First-principles data

wurtzite InSb (P6_3mc)
functional: DFT-PBE
volume per atom: 37 A^3/atom
experiment: InSb (F-43m): volume 33.98 Å³/atom (diffraction)

TaPtAl2 (Pmc2_1)
functional: DFT-PBEsol
volume per atom: 16 A^3/atom

GeSi3 (R3m)
functional: PET-OMat-S (machine-learned potential)
volume per atom: 21 A^3/atom

hexagonal LaCl3
functional: DFT-PBE
volume per atom: 27 A^3/atom

HfSi2N4 (Pm)
functional: GFN1-xTB (tight binding)
volume per atom: 13 A^3/atom

MgSnSSe (Cm)
functional: DFT-PBE
volume per atom: 23 A^3/atom

K4P3 (Cmcm)
functional: PET-MAD-S 1.6 (machine-learned potential)
volume per atom: 30 A^3/atom
experiment: volume 29.86 Å³/atom (diffraction)

Ta3SbN4O4 (Cm)
functional: SevenNet-l3i5+D3(BJ) (machine-learned potential)
volume per atom: 14 A^3/atom

Fe3Co3NiPd2 (P31m)
functional: DFT-PBEsol
volume per atom: 12 A^3/atom

zinc blende GaAs
functional: PET-OMAD-S (machine-learned potential)
volume per atom: 23 A^3/atom
experiment: volume 22.59 Å³/atom (diffraction)

GaAl4BAs6 (Cm)
functional: PET-OMat-S (machine-learned potential)
volume per atom: 22 A^3/atom

chalcopyrite CuInSe2 (I-42d)
functional: DFT-PBEsol
volume per atom: 24 A^3/atom
experiment: volume 24.29 Å³/atom (diffraction)

HfTiGeSi3 (C2)
functional: DFT-r2SCAN
volume per atom: 15 A^3/atom

HfZrTi2O8 (I-4)
functional: SevenNet-0 (machine-learned potential)
volume per atom: 11 A^3/atom

CoCu (P-6m2)
functional: DFT-PBE
volume per atom: 12 A^3/atom

CoNiGeSi (P21)
functional: DFT-PBE
volume per atom: 12 A^3/atom